Task: estimate the HSE12 result for a (101) thin film of Sr2YCu3O6 (roughly 11 angstroms thick, using the ordered phase's crystallographic axes, outermost copper atoms replaced by gold).
Answer: maximum spin magnetic moment on a single atom 0.744 μ_B

Task: estimate the r2SCAN result for Re on the vanadium site (Re_{V}) in tetragonal zircon BVO [No. 141] (1 out of 6) (remark: doubtful: differences from other cells or methods may come from unequal k-meshes, smearings or other settings).
Answer: maximum spin magnetic moment on a single atom 0.817 μ_B

Q: What does HLE16 give for the (11-20) surface plane of BaFeTeO6 [No. 149] (thickness t = 7.6 Å)?
A: The maximum spin magnetic moment on a single atom is 3.960 μ_B.

Q: What does HISS give for PuOF [P4/nmm]?
A: The maximum spin magnetic moment on a single atom is 4.381 μ_B.

Task: estimate the HSE06 result for the (110) surface of NaFeGe2O6 [C2/c] (13.1 Å film) (remark: not the ground state).
Answer: maximum spin magnetic moment on a single atom 4.141 μ_B

Q: What does HSE03 give for a (10-10) thin film of GdPdSb (approximately 8 Å thick)?
A: The maximum spin magnetic moment on a single atom is 7.111 μ_B.

Task: estimate the PBEsol+U result for NiTeO4 [No. 2].
Answer: maximum spin magnetic moment on a single atom 1.760 μ_B

Task: estimate the HSE12s result for the (110) surface plane of Cs2TlMnCl6 [No. 225] (thickness t = 14.9 Å).
Answer: maximum spin magnetic moment on a single atom 4.475 μ_B

Task: estimate the r2SCAN result for a (001) thin film of LiYbO2 (lithium ytterbium oxide) (thickness ~7 Å, Fe replacing the outermost Yb atoms) (remark: 4f moments left out).
Answer: maximum spin magnetic moment on a single atom 4.058 μ_B

Q: What does OFR2 give for Ba2LaRuO6 [No. 148] (remark: not the ground state)?
A: The maximum spin magnetic moment on a single atom is 1.975 μ_B.
Experimentally, Ba2LaRuO6 (P-1) has an ordered moment of 1.96 μB (powder, for Ru, neutron diffraction).

Task: estimate the r2SCAN result for Ba3Fe3Si2NbO14 [P321] (remark: not the ground state).
Answer: maximum spin magnetic moment on a single atom 3.867 μ_B
Experimentally, it has an ordered moment of 4.04 μB (for Fe, 1.5 K, neutron powder diffraction).

Q: What does r2SCAN give for Ca2LaRuO6 [No. 7] (remark: not the ground state)?
A: The maximum spin magnetic moment on a single atom is 1.797 μ_B.